* ZrSiGeC (space group R3m, No. 160): GGA-PBE E<sub>f</sub> -0.02 eV per atom
* Hf<sub>2</sub>ZrS<sub>6</sub> (space group C2/m, No. 12), (001) in-plane biaxial strain of +3%: HSE06@PBE calculated minimum direct band gap 1.998 eV
* SnGeSi<sub>10</sub> (space group Cm, No. 8): PET-OMat-S (machine-learned potential) G<sub>Hill</sub> 52.48 GPa, E<sub>Hill</sub> 128.1 GPa, Poisson's ratio from the Hill-averaged bulk and shear moduli 0.221, Vickers hardness H<sub>V</sub> from an empirical formula 7.924 GPa, polycrystalline longitudinal elastic wave velocity v<sub>l</sub> 6.981 km/s, v<sub>t</sub> (polycrystal) 4.180 km/s
* SnPtS<sub>4</sub> (space group C2/m, No. 12), (100) in-plane biaxial strain of +1%: DFT-LDA strain energy per atom 2.068 meV/atom, mean in-plane stress σ<sub>∥</sub> (positive = tensile) 1.670 GPa
* diaboleite (H<sub>4</sub>Pb<sub>2</sub>CuO<sub>4</sub>Cl<sub>2</sub>), (001) in-plane biaxial strain of +2%: GGA-PBEsol cell volume per atom 14.6 Å^3/atom; vs experiment: unstrained H4Pb2CuO4Cl2 (P4mm): volume = 14.63 Å³/atom (diffraction)
* TiTaCN (space group P3m1): PET-OMat-S (machine-learned potential) wavenumber of the lowest-lying optical phonon at the Brillouin zone centre (negative if imaginary) 159.3 cm^-1
* wurtzite AlN (space group P63mc), +2.4% biaxial strain in the (0001) plane: GW (G₀W₀@PBE) calculated minimum direct band gap 5.280 eV; vs experiment: unstrained AlN (wurtzite, P63mc): band gap = 6.2 eV (300 K, direct)
* La<sub>2</sub>Y<sub>2</sub>Sc<sub>2</sub>O<sub>9</sub> (space group P3m1, No. 156), at the lattice parameters of La<sub>2</sub>Y<sub>2</sub>Lu<sub>2</sub>O<sub>9</sub>: r²SCAN calculated minimum direct band gap 3.316 eV
* Ta<sub>3</sub>Cu (space group Pm-3m, No. 221): PET-OMat-S (machine-learned potential) G<sub>Hill</sub> 26.33 GPa, E<sub>Hill</sub> 75.28 GPa, stiffness matrix element C11 179.1 GPa, stiffness matrix element C12 178.5 GPa, stiffness matrix element C44 86.31 GPa, Poisson's ratio from the Hill-averaged bulk and shear moduli 0.430
* In2AlN3 (space group Immm): GGA-PBEsol hole eff. mass (directional harmonic avg.) 0.529 m_0, G<sub>Hill</sub> 119.0 GPa, E<sub>Hill</sub> 297.5 GPa, Poisson's ratio from the Hill-averaged bulk and shear moduli 0.250, polycrystalline longitudinal elastic wave velocity v<sub>l</sub> 6.963 km/s
* Zr<sub>3</sub>S<sub>2</sub>Se<sub>2</sub>Te<sub>2</sub> (space group C2/m, No. 12): rev-vdW-DF2 mean distance between the zirconium site and the 6 closest atoms 2.724 Å
* Sn<sub>3</sub>Si<sub>5</sub> (space group R3m, No. 160), at the lattice parameters of Ge<sub>3</sub>Si<sub>5</sub>: GGA-PBE D(E) averaged from about 0.2 eV below to about 0.2 eV above E<sub>F</sub> 0.091 states/eV per atom
* Ba<sub>2</sub>HgB<sub>2</sub>O<sub>6</sub> (space group R-3m, No. 166): GGA-PBE lattice parameter a 5.501 Å, lattice constant c 18.33 Å, crystal density 6.146 g/cm³, mean nearest-neighbor separation 1.742 Å, minimum first-shell coordination distance d<sub>min</sub> of O 1.394 Å, distance from O to its farthest first-shell neighbor 1.394 Å
* dhcp copper, uniaxial [11-20] strain of +1.5%: r²SCAN Fermi-level density of states 0.295 states/eV per atom, average band velocity magnitude at E<sub>F</sub> 10.16 10⁵ m/s, strain energy per atom 0.992 meV/atom, stress along the uniaxial loading direction (positive for tension) 1.904 GPa
* zinc oxide (ZnO) (space group F-43m, No. 216), uniaxial ε_[111] = +3%, ε<sub>⊥</sub> = 0: HSE06@PBE calculated bandgap 2.34 eV; vs experiment: unstrained ZnO (zinc blende, F-43m): band gap = 3.27 eV
* CoPtNiAl (space group Pmmm, No. 47): EAM (force field) G<sub>Hill</sub> 46.23 GPa, E<sub>Hill</sub> 126.4 GPa, Poisson's ratio from the Hill-averaged bulk and shear moduli 0.367, polycrystalline longitudinal elastic wave velocity v<sub>l</sub> 4.504 km/s, v<sub>t</sub> (polycrystal) 2.063 km/s, Debye characteristic temperature from elastic data 294.5 K
* Ni<sub>3</sub>Sb<sub>2</sub>PBr (space group C2, No. 5), uniaxial [100] strain of +0.75%: DFT-LDA D(E) averaged from about 0.4 eV below to about 0.4 eV above E<sub>F</sub> 0.528 states/eV per atom
* BaPbNb<sub>2</sub>O<sub>6</sub> (space group P4/mmm, No. 123): LDA+U D(E) averaged from about 0.2 eV below to about 0.2 eV above E<sub>F</sub> 0.293 states/eV per atom
* Mg<sub>2</sub>Co<sub>2</sub>OF<sub>6</sub> (space group Fd-3m, No. 227): r²SCAN magnetic moment 0.00 μB/atom
* BaHfO<sub>2</sub>F<sub>2</sub> (space group R3m, No. 160), pressurized to 4.5 GPa: GGA-PBE lattice parameter a 3.835 Å, lattice constant c 20.29 Å, crystal density 7.439 g/cm³, mean nearest-neighbor separation 2.193 Å, minimum first-shell coordination distance d<sub>min</sub> of F 2.210 Å, distance from F to its farthest first-shell neighbor 2.860 Å
* In<sub>3</sub>P<sub>2</sub>As (space group P3m1, No. 156), (0001) in-plane biaxial strain of -2%: GFN1-xTB (tight binding) strain energy per atom 7.580 meV/atom, mean in-plane stress σ<sub>∥</sub> (positive = tensile) -2.282 GPa
* monoclinic tungsten trioxide (space group P2<sub>1</sub>/c, No. 14): GGA-PBE calculated minimum direct band gap 1.314 eV; vs experiment: smallest direct gap = 3.5 eV (direct optical gap, photoelectrochemical)
* GeSn<sub>2</sub>N<sub>4</sub> (space group P2<sub>1</sub>/m, No. 11), uniaxial [001] strain of +2%: AM05 cell volume per atom 15.6 Å^3/atom
* HfZr<sub>2</sub>TiO<sub>8</sub> (space group C222, No. 21), (001) in-plane biaxial strain of +2.4%: SevenNet-0 (machine-learned potential) cell volume per atom 14.2 Å^3/atom